Relaxed structures from a DFT study of interstitial Ni in Sb2S3 (Pnma)

They can include metastable forms and reference structures, such as a clean host or a free molecule. Learned potentials proposed many of the starting structures, and made any amorphous part.

A periodic cell (NiS36Sb24, charge +2), relaxed in r2SCAN+rVV10 with forces of up to 0.21 eV/Å left:
61
Lattice="0 0 -11.2231 0 -11.4668 0 -11.522 0 0" pbc="T T T"
Sb -5.865 -6.92 -10.685
Sb -1.858 -6.912 -10.68
Sb -9.625 -6.858 -10.468
S -5.925 -1.375 -10.29
S -1.717 -1.34 -10.29
S -9.584 -1.406 -10.235
Ni -3.817 -1.917 -9.827
S -5.773 -9.133 -9.594
S -1.956 -9.126 -9.598
S -9.613 -9.141 -9.517
Sb -7.678 -2.659 -9.117
Sb -11.495 -2.618 -9.092
S -7.677 -6.226 -8.796
S -0.038 -6.231 -8.791
S -3.863 -6.314 -8.737
Sb -3.783 -3.797 -8.172
S -3.792 -0.757 -7.847
S -7.687 -0.652 -7.45
S -11.422 -0.648 -7.412
Sb -7.672 -8.253 -7.279
Sb -0.007 -8.263 -7.271
Sb -3.832 -8.339 -7.027
S -5.756 -3.628 -6.67
S -1.825 -3.627 -6.63
S -9.548 -3.62 -6.467
S -9.605 -7.189 -5.992
Sb -5.657 -1.215 -6.009
S -5.756 -7.169 -5.932
S -1.903 -7.166 -5.924
Sb -1.859 -1.237 -5.881
Sb -9.517 -1.259 -5.612
S -7.71 -10.079 -4.67
S -0.058 -10.083 -4.671
S -3.877 -10.041 -4.671
Sb -11.364 -4.637 -4.734
Sb -7.711 -4.63 -4.694
Sb -3.793 -4.687 -4.353
S -7.527 -2.28 -3.996
S -0.063 -2.273 -3.992
S -3.789 -2.314 -3.75
Sb -9.638 -9.003 -3.443
Sb -5.82 -8.95 -3.39
Sb -1.932 -8.949 -3.384
S -9.556 -5.16 -2.998
S -5.695 -5.157 -2.763
S -1.889 -5.172 -2.787
S -9.627 -10.927 -1.824
S -5.782 -10.941 -1.834
S -1.94 -10.945 -1.829
Sb -1.799 -2.87 -1.65
Sb -5.791 -2.842 -1.613
Sb -9.561 -3.003 -1.464
S -7.698 -7.98 -1.088
S -3.864 -8.025 -1.115
S -0.027 -7.979 -1.078
S -11.43 -4.193 -0.336
S -7.682 -4.186 -0.336
Sb -7.694 -10.262 -0.067
Sb -3.874 -10.273 -0.07
Sb -0.059 -10.266 -0.065
S -3.799 -3.55 -0.147

A periodic cell (NiS36Sb24, charge +2, atomic moments summing to 1.7 μB), relaxed in r2SCAN+rVV10:
61
Lattice="0 0 -11.2231 0 -11.4668 0 -11.522 0 0" pbc="T T T"
Sb -1.888 -6.953 -10.745
Sb -5.793 -6.851 -10.544
Sb -9.492 -6.842 -10.531
S -1.969 -1.324 -10.276
S -5.81 -1.44 -10.16
S -9.642 -1.439 -10.141
S -1.899 -9.138 -9.6
S -9.636 -9.066 -9.473
S -5.67 -9.055 -9.45
Sb -0.099 -2.571 -9.15
Sb -3.842 -2.545 -9.108
Sb -7.717 -2.621 -8.886
S -7.661 -6.221 -8.747
S -3.653 -6.127 -8.667
S -0.12 -6.129 -8.657
Ni -1.878 -4.755 -8.27
S -7.695 -0.589 -7.377
S -3.823 -0.596 -7.427
S -0.072 -0.627 -7.43
Sb -7.64 -8.3 -7.272
Sb -3.766 -8.208 -7.186
Sb -0.007 -8.209 -7.173
S -9.641 -3.525 -6.623
S -5.744 -3.52 -6.613
S -1.942 -3.614 -6.404
S -9.56 -7.193 -5.956
S -5.727 -7.183 -5.97
S -1.88 -7.172 -5.807
Sb -1.943 -1.171 -5.776
Sb -9.635 -1.252 -5.661
Sb -5.785 -1.248 -5.654
Sb -7.715 -4.582 -4.905
S -7.682 -10.06 -4.667
Sb -11.497 -4.66 -4.709
Sb -3.92 -4.658 -4.712
S -11.517 -10.051 -4.595
S -3.852 -10.055 -4.605
S -7.705 -2.313 -3.92
S -3.871 -2.361 -3.815
S 0.001 -2.353 -3.826
Sb -9.589 -8.929 -3.447
Sb -5.768 -8.94 -3.442
Sb -1.925 -8.926 -3.347
S -9.562 -5.225 -3.018
S -5.828 -5.235 -3.023
S -1.922 -5.236 -2.984
S -9.501 -10.871 -1.766
S -5.81 -10.883 -1.774
S -1.914 -10.933 -1.788
Sb -1.939 -3.082 -1.692
Sb -5.779 -3.157 -1.61
Sb -9.575 -3.149 -1.601
S -11.476 -8.004 -1.092
S -3.851 -7.992 -1.077
S -7.656 -7.897 -0.919
S -7.674 -4.259 -0.268
S -3.837 -4.17 -0.3
S -0.002 -4.162 -0.294
Sb -11.51 -10.256 -0.044
Sb -7.658 -10.268 -0.032
Sb -3.812 -10.257 -0.046

A periodic cell (NiS36Sb24, charge +4), relaxed in r2SCAN+rVV10:
61
Lattice="0 0 -11.2231 0 -11.4668 0 -11.522 0 0" pbc="T T T"
Sb -9.563 -7.004 -10.551
Sb -5.664 -7.077 -10.374
Sb -1.938 -7.044 -10.355
S -9.65 -1.442 -10.14
S -5.451 -1.196 -10.148
S -2.223 -1.225 -10.124
Ni -3.836 -11.029 -9.646
S -9.586 -9.309 -9.546
S -5.592 -9.43 -9.361
S -2.044 -9.41 -9.357
S -7.609 -6.401 -8.764
Sb -3.864 -2.655 -8.829
Sb -0.028 -2.39 -8.765
S -0.021 -6.388 -8.746
Sb -7.746 -2.392 -8.747
S -3.819 -6.266 -8.627
S -3.865 -0.482 -7.467
S -7.666 -0.366 -7.36
S -0.069 -0.372 -7.348
Sb -11.465 -8.343 -7.131
Sb -7.669 -8.336 -7.121
Sb -3.803 -8.31 -7.13
S -9.611 -3.272 -6.955
S -5.789 -3.382 -6.649
S -1.936 -3.385 -6.638
S -9.559 -7.178 -5.947
S -5.778 -7.193 -5.876
S -1.823 -7.204 -5.876
Sb -9.629 -1.067 -5.686
Sb -5.846 -1.151 -5.563
Sb -1.884 -1.154 -5.555
Sb -3.87 -4.506 -4.946
Sb -7.682 -4.575 -4.801
Sb -0.042 -4.572 -4.808
S -11.481 -10.039 -4.559
S -7.721 -10.047 -4.558
S -3.855 -9.948 -4.634
S -11.504 -2.236 -3.964
S -7.735 -2.239 -3.959
S -3.87 -2.295 -3.878
Sb -5.791 -8.798 -3.488
Sb -1.897 -8.806 -3.484
Sb -9.6 -8.931 -3.24
S -5.811 -5.208 -3.158
S -1.907 -5.207 -3.164
S -9.624 -5.171 -3.109
S -5.782 -11.033 -2.002
S -1.884 -11.037 -2.007
S -9.597 -10.998 -1.765
Sb -5.773 -3.234 -1.569
Sb -1.945 -3.23 -1.579
Sb -9.618 -3.221 -1.442
S -3.821 -8.017 -1.217
S -7.62 -8.107 -0.964
S -0.035 -8.107 -0.973
Sb -3.831 -10.343 -0.765
S -3.855 -4.367 -0.355
S -7.663 -4.335 -0.28
S -0.049 -4.307 -0.255
Sb -11.469 -10.357 -0.001
Sb -7.727 -10.375 -0.019

A periodic cell (NiS36Sb24, charge +4, atomic moments summing to 3.1 μB), relaxed in r2SCAN+rVV10 with forces of up to 0.19 eV/Å left:
61
Lattice="0 0 -11.2231 0 -11.4668 0 -11.522 0 0" pbc="T T T"
Sb -1.909 -7.036 -10.741
Sb -9.497 -6.897 -10.543
Sb -5.856 -6.877 -10.535
S -9.601 -1.396 -10.168
S -5.789 -1.398 -10.181
S -1.938 -1.366 -10.232
S -1.908 -9.213 -9.589
S -9.648 -9.11 -9.479
S -5.676 -9.092 -9.45
Sb -3.851 -2.498 -9.015
Sb -0.002 -2.487 -8.987
Sb -7.688 -2.533 -8.881
S -7.68 -6.234 -8.763
S -3.674 -6.224 -8.723
S -0.137 -6.218 -8.707
Ni -1.915 -5.46 -7.639
S -7.682 -0.54 -7.367
S -3.822 -0.537 -7.386
S -0.035 -0.532 -7.386
Sb -7.661 -8.333 -7.279
Sb -3.862 -8.35 -7.294
Sb -11.468 -8.341 -7.25
S -9.626 -3.481 -6.628
S -5.748 -3.485 -6.628
S -1.908 -3.539 -6.567
S -1.888 -7.062 -6.052
S -9.579 -7.198 -6.015
S -5.727 -7.208 -6.035
Sb -1.944 -1.11 -5.674
Sb -9.61 -1.213 -5.617
Sb -5.779 -1.208 -5.633
Sb -7.685 -4.518 -4.927
S -7.69 -10.03 -4.692
Sb -11.498 -4.564 -4.687
Sb -3.89 -4.55 -4.69
S -3.817 -9.98 -4.623
S -0.035 -9.954 -4.637
S -7.696 -2.279 -3.897
S -3.839 -2.261 -3.832
S -0.009 -2.272 -3.822
Sb -9.591 -8.856 -3.503
Sb -5.776 -8.875 -3.491
Sb -1.928 -8.904 -3.254
S -9.582 -5.203 -3.059
S -5.786 -5.19 -3.061
S -1.934 -5.197 -3.014
S -9.548 -10.859 -1.843
S -5.801 -10.854 -1.838
S -1.912 -10.934 -1.813
Sb -9.605 -3.157 -1.565
Sb -5.772 -3.137 -1.551
Sb -1.923 -3.102 -1.543
S -11.511 -8.013 -1.083
S -3.833 -8.003 -1.076
S -7.668 -7.89 -0.948
S -7.672 -4.282 -0.304
S -3.839 -4.232 -0.292
S -0.009 -4.247 -0.305
Sb -7.685 -10.304 -0.156
Sb -11.506 -10.298 -0.06
Sb -3.829 -10.289 -0.044

A periodic cell (NiS36Sb24), relaxed in r2SCAN+rVV10:
61
Lattice="0 0 -11.2231 0 -11.4668 0 -11.522 0 0" pbc="T T T"
Sb -9.599 -6.949 -10.459
Sb -5.724 -6.954 -10.401
Sb -1.953 -6.964 -10.394
S -9.619 -1.474 -10.201
S -5.797 -1.491 -10.241
S -1.916 -1.486 -10.245
S -9.603 -9.217 -9.474
S -1.897 -9.253 -9.364
S -5.8 -9.235 -9.359
Sb -3.85 -2.552 -8.969
Sb -7.692 -2.577 -8.932
Sb -0.013 -2.57 -8.923
Ni -3.861 -10.023 -8.701
S -11.518 -6.272 -8.71
S -7.686 -6.275 -8.71
S -3.838 -6.252 -8.663
S -7.691 -0.517 -7.454
S -3.844 -0.428 -7.542
S -0.003 -0.514 -7.447
Sb -11.493 -8.271 -7.146
Sb -7.684 -8.278 -7.148
Sb -3.835 -8.226 -6.984
S -9.596 -3.407 -6.666
S -5.735 -3.376 -6.684
S -1.944 -3.375 -6.681
S -9.586 -7.148 -5.884
S -5.85 -7.129 -5.855
S -1.798 -7.137 -5.85
Sb -9.605 -1.144 -5.668
Sb -5.801 -1.107 -5.71
Sb -1.888 -1.12 -5.686
Sb -11.52 -4.518 -4.904
Sb -7.669 -4.513 -4.914
Sb -3.833 -4.486 -4.881
S -7.707 -10.033 -4.545
S -3.862 -9.995 -4.517
S -0.012 -10.026 -4.536
S -7.666 -2.222 -3.956
S -0.008 -2.223 -3.953
S -3.841 -2.231 -3.908
Sb -9.618 -8.928 -3.285
Sb -5.798 -8.924 -3.248
Sb -1.92 -8.917 -3.235
S -5.758 -5.167 -3.161
S -1.904 -5.164 -3.156
S -9.593 -5.15 -3.18
S -9.605 -10.967 -1.762
S -5.822 -10.998 -1.803
S -1.875 -10.996 -1.805
Sb -9.583 -3.177 -1.575
Sb -5.749 -3.177 -1.605
Sb -1.892 -3.174 -1.591
S -7.662 -8.067 -0.954
S -0.024 -8.074 -0.961
S -3.849 -8.152 -0.933
S -11.482 -4.323 -0.361
S -7.671 -4.321 -0.362
S -3.815 -4.295 -0.373
Sb -3.852 -10.49 -0.088
Sb -11.514 -10.345 0.001
Sb -7.713 -10.346 -0.003

A periodic cell (NiS36Sb24, charge +3, atomic moments summing to 0.9 μB), relaxed in r2SCAN+rVV10 with forces of up to 0.16 eV/Å left:
61
Lattice="0 0 -11.2231 0 -11.4668 0 -11.522 0 0" pbc="T T T"
Sb -11.484 -10.339 -11.212
Sb -9.565 -6.984 -10.528
Sb -5.696 -7.054 -10.374
Sb -1.914 -7.022 -10.358
S -5.559 -1.309 -10.155
S -9.637 -1.432 -10.143
S -2.176 -1.3 -10.15
Ni -3.857 -11.062 -9.582
S -9.591 -9.297 -9.552
S -5.643 -9.381 -9.395
S -1.999 -9.354 -9.391
Sb -3.866 -2.68 -8.88
Sb -7.703 -2.436 -8.807
Sb -0.043 -2.431 -8.82
S -11.52 -6.364 -8.729
S -7.635 -6.386 -8.742
S -3.821 -6.277 -8.639
S -3.868 -0.515 -7.489
S -7.669 -0.416 -7.368
S -0.06 -0.416 -7.364
Sb -11.46 -8.345 -7.133
Sb -7.688 -8.35 -7.117
Sb -3.808 -8.315 -7.147
S -9.619 -3.313 -6.847
S -5.778 -3.399 -6.64
S -1.934 -3.397 -6.637
S -9.565 -7.174 -5.92
S -5.776 -7.203 -5.895
S -1.831 -7.209 -5.888
Sb -9.625 -1.107 -5.675
Sb -5.85 -1.165 -5.576
Sb -1.874 -1.166 -5.573
Sb -3.864 -4.509 -4.921
Sb -7.698 -4.539 -4.835
Sb -0.019 -4.539 -4.848
S -11.502 -10.046 -4.553
S -7.713 -10.048 -4.555
S -3.86 -9.959 -4.634
S -3.86 -2.291 -3.867
S -7.713 -2.221 -3.945
S -0.001 -2.224 -3.945
Sb -5.789 -8.801 -3.475
Sb -1.905 -8.816 -3.463
Sb -9.605 -8.935 -3.234
S -5.813 -5.19 -3.163
S -1.893 -5.19 -3.164
S -9.618 -5.138 -3.111
S -5.775 -11.008 -1.981
S -1.898 -11.019 -1.988
S -9.598 -10.994 -1.763
Sb -5.76 -3.21 -1.582
Sb -1.931 -3.215 -1.588
Sb -9.602 -3.181 -1.458
S -3.829 -8.009 -1.186
S -7.635 -8.101 -0.968
S -0.023 -8.093 -0.979
Sb -3.832 -10.33 -0.701
S -3.841 -4.348 -0.361
S -7.658 -4.294 -0.276
S -0.017 -4.287 -0.271
Sb -7.717 -10.365 -0.009

A periodic cell (NiS36Sb24, charge +3, atomic moments summing to 2.4 μB), relaxed in r2SCAN+rVV10:
61
Lattice="0 0 -11.2231 0 -11.4668 0 -11.522 0 0" pbc="T T T"
Sb -5.873 -6.907 -10.732
Sb -1.811 -6.887 -10.721
Sb -9.603 -6.841 -10.443
S -5.966 -1.359 -10.312
S -1.655 -1.325 -10.322
S -9.581 -1.412 -10.242
Ni -3.783 -1.868 -9.771
S -5.729 -9.099 -9.603
S -1.966 -9.081 -9.606
S -9.601 -9.133 -9.508
Sb -11.471 -2.651 -9.128
Sb -7.677 -2.643 -9.125
S -7.661 -6.225 -8.799
S -0.026 -6.224 -8.797
S -3.824 -6.201 -8.698
Sb -3.82 -3.825 -8.172
S -3.821 -0.658 -7.68
S -11.468 -0.641 -7.463
S -7.697 -0.641 -7.438
Sb -7.654 -8.258 -7.287
Sb -0.005 -8.261 -7.278
Sb -3.822 -8.322 -6.928
S -1.887 -3.613 -6.669
S -5.74 -3.608 -6.637
S -9.569 -3.667 -6.494
S -9.589 -7.205 -6.003
S -5.769 -7.151 -5.911
S -1.873 -7.157 -5.894
Sb -5.692 -1.169 -5.929
Sb -1.927 -1.188 -5.918
Sb -9.547 -1.335 -5.644
S -7.711 -10.09 -4.669
S -0.034 -10.089 -4.672
S -3.866 -10.006 -4.688
Sb -11.363 -4.688 -4.724
Sb -7.702 -4.682 -4.676
Sb -3.817 -4.709 -4.382
S -7.614 -2.313 -3.967
S -0.033 -2.344 -3.949
S -3.783 -2.327 -3.756
Sb -9.631 -8.991 -3.473
Sb -5.832 -8.942 -3.373
Sb -1.894 -8.946 -3.371
S -9.556 -5.199 -2.988
S -5.733 -5.19 -2.796
S -1.905 -5.216 -2.806
S -9.614 -10.902 -1.811
S -5.77 -10.937 -1.834
S -1.917 -10.941 -1.824
Sb -1.846 -2.949 -1.686
Sb -5.802 -2.896 -1.57
Sb -9.573 -3.017 -1.491
S -7.676 -7.961 -1.097
S -3.851 -8.012 -1.144
S -0.018 -7.952 -1.101
S -11.45 -4.209 -0.358
S -7.692 -4.209 -0.33
S -3.806 -3.654 -0.2
Sb -7.67 -10.256 -0.071
Sb -3.858 -10.237 -0.072
Sb -0.035 -10.238 -0.074

A periodic cell (NiS36Sb24, charge -2), relaxed in r2SCAN+rVV10 with forces of up to 0.12 eV/Å left:
61
Lattice="0 0 -11.2231 0 -11.4668 0 -11.522 0 0" pbc="T T T"
Sb -3.857 -10.169 -11.189
Sb -0.043 -10.157 -11.176
Sb -7.723 -10.667 -11.145
Sb -9.492 -6.908 -10.603
Sb -5.857 -6.92 -10.619
S -5.969 -1.216 -10.403
Sb -1.908 -6.522 -10.252
S -1.919 -1.394 -10.33
S -9.445 -1.213 -10.336
S -1.919 -9.021 -9.458
S -9.664 -9.065 -9.415
S -5.684 -9.074 -9.415
Sb -3.581 -2.965 -9.35
Sb -0.273 -2.972 -9.313
Sb -7.685 -2.478 -9.214
S -7.671 -6.225 -8.751
S -3.735 -6.11 -8.515
S -0.086 -6.115 -8.516
Ni -1.929 -4.571 -8.394
S -3.789 -0.665 -7.442
S -0.076 -0.667 -7.433
S -7.669 -0.556 -7.394
Sb -11.518 -8.29 -7.165
Sb -7.653 -8.253 -7.233
Sb -3.794 -8.28 -7.161
S -9.616 -3.529 -6.579
S -5.714 -3.538 -6.554
S -1.932 -3.597 -6.381
S -9.561 -7.197 -5.921
S -5.748 -7.183 -5.923
S -1.889 -7.253 -5.793
Sb -9.672 -1.212 -5.767
Sb -5.721 -1.199 -5.777
Sb -1.938 -1.124 -5.804
Sb -7.678 -4.578 -4.86
Sb -11.476 -4.631 -4.81
Sb -3.881 -4.634 -4.811
S -7.693 -10.058 -4.585
S -3.88 -10.016 -4.501
S -0.001 -10.028 -4.493
S -7.678 -2.324 -3.861
S -11.493 -2.369 -3.793
S -3.854 -2.388 -3.762
Sb -9.588 -8.948 -3.291
Sb -5.802 -8.927 -3.284
Sb -1.94 -8.898 -3.247
S -1.89 -5.262 -3.043
S -9.549 -5.223 -3.03
S -5.805 -5.226 -3.026
Sb -1.903 -3.101 -1.829
S -9.572 -10.95 -1.749
S -5.796 -10.921 -1.745
S -1.922 -10.903 -1.716
Sb -9.536 -3.097 -1.675
Sb -5.8 -3.086 -1.71
S -11.467 -7.978 -1.067
S -3.895 -7.975 -1.069
S -7.673 -7.887 -0.917
S -11.486 -4.244 -0.408
S -3.837 -4.236 -0.431
S -7.673 -4.217 -0.293

A periodic cell (NiS36Sb24, charge +3, atomic moments summing to 0.9 μB), relaxed in r2SCAN+rVV10 with forces of up to 0.11 eV/Å left:
61
Lattice="0 0 -11.2231 0 -11.4668 0 -11.522 0 0" pbc="T T T"
Sb -7.769 -10.268 -11.05
Sb -9.646 -6.918 -10.394
Sb -5.821 -6.93 -10.411
Sb -1.972 -6.861 -10.318
S -1.865 -1.626 -10.263
S -9.588 -1.541 -10.185
S -5.735 -1.517 -10.205
S -9.697 -9.219 -9.438
S -5.804 -9.218 -9.442
Ni -1.764 -11.241 -9.123
S -2.045 -9.041 -9.029
Sb -3.85 -2.684 -8.95
Sb -11.407 -2.749 -8.88
Sb -7.638 -2.63 -8.928
S -7.738 -6.289 -8.651
S -3.947 -6.236 -8.611
S -0.008 -6.215 -8.613
S -3.49 -0.434 -7.748
S -0.111 -0.512 -7.645
S -7.635 -0.518 -7.461
Sb -7.731 -8.26 -7.062
Sb -3.91 -8.255 -7.068
Sb -0.036 -8.243 -7.074
S -5.635 -3.377 -6.756
S -1.869 -3.463 -6.66
S -9.611 -3.361 -6.746
S -9.596 -7.158 -5.777
S -5.886 -7.151 -5.766
S -1.967 -7.183 -5.826
Sb -5.782 -1.195 -5.675
Sb -1.845 -1.186 -5.695
Sb -9.458 -1.127 -5.714
Sb -11.425 -4.514 -4.927
Sb -3.756 -4.537 -4.92
Sb -7.577 -4.597 -4.836
S -0.073 -10.031 -4.557
S -3.922 -10.029 -4.505
S -7.776 -10.077 -4.414
S -7.606 -2.11 -4.082
S -3.806 -2.26 -3.933
S -11.476 -2.235 -3.947
Sb -9.71 -8.903 -3.292
Sb -1.994 -8.929 -3.288
Sb -5.826 -8.902 -3.248
S -1.862 -5.205 -3.196
S -9.465 -5.066 -3.159
S -5.76 -5.12 -3.14
S -1.955 -10.989 -1.771
Sb -1.854 -3.18 -1.765
S -9.754 -10.954 -1.674
S -5.79 -10.953 -1.696
Sb -5.71 -3.153 -1.476
Sb -9.531 -3.124 -1.457
S -7.753 -8.057 -0.92
S -3.837 -8.042 -0.894
S -0.156 -8.019 -0.86
S -11.463 -4.306 -0.414
S -3.757 -4.283 -0.377
S -7.623 -4.324 -0.284
Sb -3.978 -10.341 -0.06
Sb -0.061 -10.314 -0.082

A periodic cell (NiS36Sb24, charge +2), relaxed in r2SCAN+rVV10 with forces of up to 0.12 eV/Å left:
61
Lattice="0 0 -11.2231 0 -11.4668 0 -11.522 0 0" pbc="T T T"
Sb -3.82 -10.298 -11.177
Sb -7.621 -10.26 -11.054
Sb -0.027 -10.266 -11.063
Sb -9.575 -6.904 -10.364
Sb -5.744 -6.929 -10.391
Sb -1.882 -6.931 -10.382
S -9.587 -2.254 -10.332
S -1.948 -1.525 -10.15
S -5.713 -1.536 -10.142
S -5.738 -9.197 -9.367
S -1.892 -9.203 -9.371
S -9.577 -9.155 -9.343
Sb -3.823 -2.735 -9.064
Sb -7.562 -2.892 -8.874
Sb -0.103 -2.875 -8.869
S -11.499 -6.24 -8.626
S -7.655 -6.24 -8.628
S -3.81 -6.213 -8.623
S -11.476 -0.589 -7.676
S -7.709 -0.597 -7.699
S -3.821 -0.608 -7.471
Sb -11.485 -8.241 -7.055
Sb -7.641 -8.239 -7.056
Sb -3.805 -8.173 -7.063
S -9.587 -3.443 -6.654
S -5.829 -3.486 -6.489
S -1.814 -3.493 -6.497
Sb -9.579 -1.055 -6.083
S -9.56 -7.127 -5.791
S -5.735 -7.112 -5.793
S -1.858 -7.112 -5.791
Sb -5.667 -1.117 -5.769
Sb -1.972 -1.108 -5.774
Sb -3.825 -4.503 -4.809
Sb -7.596 -4.498 -4.666
Sb -0.041 -4.496 -4.711
S -11.517 -10.043 -4.524
S -7.687 -10.042 -4.522
S -3.836 -10.035 -4.496
S -3.823 -2.119 -4.015
S -7.593 -2.135 -3.86
S -0.055 -2.143 -3.866
Sb -9.597 -8.909 -3.325
Sb -5.762 -8.955 -3.208
Sb -1.91 -8.949 -3.215
S -1.961 -5.113 -3.054
S -5.675 -5.11 -3.028
S -9.576 -4.842 -2.692
Sb -9.587 -2.192 -2.357
S -5.76 -10.958 -1.66
S -1.878 -10.954 -1.665
S -9.572 -10.871 -1.682
Sb -5.717 -3.084 -1.432
Sb -1.901 -3.108 -1.447
S -11.502 -8.028 -0.873
S -7.647 -8.02 -0.87
S -3.822 -8.037 -0.942
Ni -9.57 -3.942 -0.552
S -3.807 -4.301 -0.26
S -7.439 -4.368 -0.169
S -0.179 -4.391 -0.169

A periodic cell (NiS36Sb24, charge +2), relaxed in r2SCAN+rVV10 with forces of up to 0.21 eV/Å left:
61
Lattice="0 0 -11.2231 0 -11.4668 0 -11.522 0 0" pbc="T T T"
Sb -3.99 -10.31 -11.172
Sb -5.913 -6.955 -10.523
Sb -2.058 -6.954 -10.535
Sb -9.715 -6.908 -10.399
S -5.672 -1.507 -10.2
S -9.52 -1.408 -10.168
S -1.763 -1.434 -10.139
S -9.734 -9.255 -9.578
S -5.891 -9.182 -9.469
S -2.072 -9.229 -9.523
Sb -7.596 -2.663 -9.061
Sb -3.694 -2.626 -8.989
Sb -11.411 -2.544 -8.851
S -7.837 -6.258 -8.751
S -3.945 -6.261 -8.78
S -0.106 -6.31 -8.745
S -3.697 -0.467 -7.571
S -7.597 -0.473 -7.54
Sb -3.96 -8.252 -7.29
S -11.388 -0.505 -7.343
Sb -7.801 -8.27 -7.107
Sb -0.114 -8.276 -7.098
S -5.582 -3.459 -6.77
S -1.79 -3.418 -6.588
S -9.389 -3.373 -6.532
Sb -5.622 -1.123 -6.219
S -5.861 -7.163 -5.946
S -2.05 -7.208 -5.92
S -9.723 -7.095 -5.904
Sb -9.475 -1.072 -5.636
Sb -1.741 -1.196 -5.532
Sb -11.215 -4.479 -4.883
Sb -7.352 -4.365 -4.762
Sb -3.564 -4.555 -4.74
S -7.893 -9.902 -4.612
S -4.223 -10.326 -4.497
S -0.123 -9.993 -4.549
S -11.377 -2.172 -3.906
Ni -5.419 -0.656 -3.85
S -7.29 -2.014 -3.77
S -3.637 -2.274 -3.736
Sb -5.955 -8.899 -3.304
Sb -9.769 -8.83 -3.304
Sb -2.06 -9.062 -3.153
S -1.711 -5.205 -3.076
S -9.353 -5.017 -3.122
S -5.576 -5.187 -3.013
S -5.906 -11.042 -1.933
S -2.082 -11.1 -1.753
S -9.741 -10.927 -1.822
Sb -1.748 -3.172 -1.574
Sb -5.572 -3.164 -1.503
Sb -9.476 -3.069 -1.471
S -0.276 -8.129 -1.172
S -7.769 -8.065 -1.071
S -3.981 -8.083 -1.026
S -11.314 -4.288 -0.298
S -3.623 -4.278 -0.259
S -7.573 -4.246 -0.261
Sb -0.17 -10.362 -0.078
Sb -7.961 -10.296 -0.033

A periodic cell (NiS36Sb24), relaxed in r2SCAN+rVV10:
61
Lattice="0 0 -11.2231 0 -11.4668 0 -11.522 0 0" pbc="T T T"
Sb -7.692 -10.255 -11.189
Sb -0.021 -10.253 -11.18
Sb -3.857 -10.226 -11.208
Sb -9.596 -6.886 -10.427
Sb -5.787 -6.851 -10.389
Sb -1.881 -6.846 -10.384
S -9.624 -1.417 -10.185
S -5.891 -1.384 -10.235
S -1.847 -1.403 -10.215
S -9.604 -9.139 -9.41
S -5.738 -9.107 -9.398
S -1.949 -9.112 -9.404
Sb -3.864 -2.502 -9.109
Sb -7.71 -2.552 -8.946
Sb -0.003 -2.562 -8.93
S -7.68 -6.231 -8.641
S 0 -6.231 -8.637
S -3.836 -6.146 -8.539
Ni -3.829 -4.277 -7.381
S -7.696 -0.56 -7.37
S -0.003 -0.562 -7.368
S -3.856 -0.535 -7.422
Sb -11.512 -8.295 -7.159
Sb -7.67 -8.293 -7.16
Sb -3.83 -8.282 -7.116
S -5.792 -3.52 -6.703
S -1.884 -3.509 -6.713
S -9.597 -3.49 -6.6
S -9.588 -7.201 -5.882
S -5.764 -7.226 -5.841
S -1.887 -7.227 -5.834
Sb -5.744 -1.222 -5.698
Sb -1.973 -1.221 -5.683
Sb -9.623 -1.217 -5.621
Sb -11.492 -4.612 -4.856
Sb -7.695 -4.61 -4.863
Sb -3.825 -4.75 -4.774
S -7.727 -10.061 -4.512
S -0.012 -10.058 -4.511
S -3.876 -10.038 -4.491
S -3.837 -2.412 -3.929
S -7.658 -2.338 -3.899
S -0.031 -2.329 -3.915
Sb -9.624 -8.931 -3.293
Sb -5.798 -8.922 -3.261
Sb -1.947 -8.927 -3.262
S -5.8 -5.257 -3.056
S -1.852 -5.252 -3.054
S -9.596 -5.213 -3.097
S -9.614 -10.91 -1.691
S -5.782 -10.924 -1.709
S -1.922 -10.926 -1.706
Sb -9.589 -3.18 -1.574
Sb -5.765 -3.179 -1.637
Sb -1.89 -3.181 -1.612
S -3.846 -7.979 -0.974
S -7.672 -7.957 -0.924
S -0.022 -7.962 -0.918
S -11.498 -4.288 -0.313
S -7.675 -4.282 -0.326
S -3.82 -4.254 -0.343

A periodic cell (NiS36Sb24, charge -1, atomic moments summing to 0.7 μB), relaxed in r2SCAN+rVV10 with forces of up to 0.19 eV/Å left:
61
Lattice="0 0 -11.2231 0 -11.4668 0 -11.522 0 0" pbc="T T T"
Sb -5.778 -6.795 -10.49
Sb -9.53 -6.807 -10.367
Sb -1.932 -6.85 -10.386
S -9.6 -1.416 -10.181
S -5.765 -1.41 -10.207
S -1.932 -1.397 -10.178
S -9.646 -9.151 -9.629
S -1.89 -9.162 -9.562
S -5.856 -9.074 -9.522
Sb -7.684 -2.597 -9.003
Sb -3.848 -2.523 -8.953
Sb -0.005 -2.529 -8.922
S -7.648 -6.257 -8.725
S -11.508 -6.211 -8.683
S -3.83 -6.249 -8.72
Ni -6.451 -7.885 -7.689
S -7.623 -0.59 -7.417
S -11.51 -0.502 -7.413
S -3.833 -0.523 -7.398
Sb -3.928 -8.31 -7.015
Sb -0.032 -8.203 -7.002
Sb -8.359 -9.156 -6.782
S -9.581 -3.417 -6.667
S -5.729 -3.452 -6.61
S -1.897 -3.422 -6.632
S -9.622 -7.127 -5.886
S -5.652 -7.045 -5.836
S -1.841 -7.019 -5.812
Sb -9.577 -1.142 -5.695
Sb -5.709 -1.171 -5.629
Sb -1.891 -1.155 -5.641
Sb -0.046 -4.553 -4.866
Sb -7.694 -4.543 -4.898
Sb -3.883 -4.549 -4.897
S -3.893 -9.992 -4.624
S -7.687 -10.001 -4.485
S -0.065 -9.962 -4.55
S -7.677 -2.271 -3.906
S -3.82 -2.252 -3.897
S -11.508 -2.249 -3.9
Sb -1.966 -8.852 -3.309
Sb -5.724 -8.796 -3.305
Sb -9.729 -8.83 -3.128
S -9.584 -5.165 -3.108
S -5.755 -5.139 -3.119
S -1.891 -5.145 -3.1
S -9.608 -10.936 -1.815
S -5.756 -10.87 -1.838
S -1.99 -10.931 -1.828
Sb -9.585 -3.133 -1.633
Sb -5.713 -3.097 -1.621
Sb -1.873 -3.118 -1.611
S -0.023 -8.033 -1.173
S -7.704 -7.963 -1.108
S -3.845 -7.968 -1.043
S -7.632 -4.208 -0.357
S -3.801 -4.227 -0.357
S -11.487 -4.227 -0.339
Sb -3.846 -10.239 -0.095
Sb -7.714 -10.199 -0.046
Sb -0.052 -10.239 -0.045
